Q: What does PET-MAD-S 1.6 (machine-learned potential) give for W2Ta (P-3m1)?
A: The enthalpy of formation is -0.07 eV per atom.

Q: What does DFT-r2SCAN give for In4Ga4As3P5 (Amm2)?
A: The electron effective mass is 0.07 m_e.

Q: What does PET-MAD-S 1.6 (machine-learned potential) give for LaPtIn (P-62m)?
A: The enthalpy of formation is -1.11 eV per atom.

Q: What does HSE06@PBE give for a two-dimensional structure of ordered Bi2Se2.5Te0.5 (C2/m) (2 monolayers)?
A: The CBM depth below vacuum is 4.85 eV.

Task: estimate the SCAN result for chalcopyrite silver gallium telluride (remark: doubtful: it includes the strain energy of another functional's geometry).
Answer: enthalpy of formation -0.28 eV per atom
Experiment gives it a formation enthalpy of -119.6 kJ/mol, or -0.3099 eV/atom (298 K, EMF).

Q: What does DFT-PBEsol give for Cd2Mg6Hg2S8TeSe (Pm)?
A: The enthalpy of formation is -0.93 eV per atom.

Q: What does DFT-PBEsol give for hexagonal gallium(III) phosphide (remark: doubtful: it includes the strain energy of another functional's geometry)?
A: The enthalpy of formation is -0.43 eV per atom.
As measured, GaP (F-43m) has a formation enthalpy of -100 kJ/mol (298 K, thermochemical tables).

Task: estimate the optB88-vdW result for a γ′-trinickel aluminide(111) slab (Pm-3m) (6.1 Å thick layer).
Answer: work function φ 4.73 eV

Q: What does DFT-PBEsol give for GeSiO4 (C2)?
A: The lattice parameter along the a axis is 12.45 Å, the lattice parameter b is 4.959 Å, the unit cell dimension c is 8.864 Å, the ρ is 2.775 g/cm³, the mean nearest-neighbor separation is 1.680 Å and the conventional unit cell angle β is 133.9 deg.

Task: estimate the DFT-PBEsol result for Bi_Nb (3-fold site) in Ta2NbN3 (P3) (substitution level 1/6).
Answer: ΔE_sub 5.25 eV

Q: What does DFT-PBEsol give for orthorhombic ZnSiN2 (Pna21)?
A: The cell volume per atom is 10.3 Å^3/atom.

Q: What does DFT-PBE give for V substituting for Si in willemite-II Si3N4 (I-43d) (1 in 12)?
A: The lattice parameter along the a axis is 6.533 Å, the average distance from the dopant site to its 4 nearest neighbors is 1.880 Å and the change in average atomic volume is 2.097 %.

Task: estimate the DFT (LDA) result for K3Au3Sb2 (R-3m).
Answer: enthalpy of formation -0.40 eV per atom

Task: estimate the DFT-PBE result for a Mn2NiAuSb2(11-20) slab (R3m) (8.6 Å thick layer).
Answer: electronic density of states near the Fermi level (within about 0.2 eV) 0.376 states/eV per atom, spin polarisation near the Fermi level 27.00 % and max. atomic spin moment ms 4.382 Bohr magnetons

Task: estimate the DFT (LDA) result for Te (Cmmm).
Answer: cell volume per atom 30.8 Å^3/atom
Measurements on Te (P3121) find a volume of 33.99 Å³/atom (diffraction).

Q: What does DFT-PBEsol give for an ordered Mg0.5Cd0.5Te(11-20) slab (P3m1) (9.1 Å thick layer)?
A: The ionisation energy is 5.67 eV.